Computed values

V2Ni in Fmmm; r2SCAN+rVV10; volume per atom 12 Å³/atom
RhTiAs in F4̄3m; r2SCAN; volume per atom 17 Å³/atom [measured: RhTiAs (Pnma): volume 14.88 Å³/atom (diffraction)]
GaBiO₃ in Cm; HSE06; computed direct band gap 4.218 eV
NaAlSe2 in C2, +2.4% uniaxial strain along [010]; MACE-MPA-0 (machine-learned potential); volume per atom 37 Å³/atom [measured: unstrained NaAlSe2 (C2/c): volume 24.88 Å³/atom (diffraction)]
ZnPtMg₂ in P4/mmm; HSE06 (remark: without LO-TO splitting); top zone-centre optical mode 320 cm^-1
BeMg3Se4 in R3m; PET-OMat-S (machine-learned potential); bulk elastic modulus 49 GPa
Os₂SrO₆ in P3̄1m; PBEsol (remark: without LO-TO splitting); top zone-centre optical mode 655 cm^-1
lanthanum yttriate (LaYO₃) in R3̄; r2SCAN; lowest Γ-point phonon frequency excluding acoustic modes (imaginary reported as negative) 122.6 cm^-1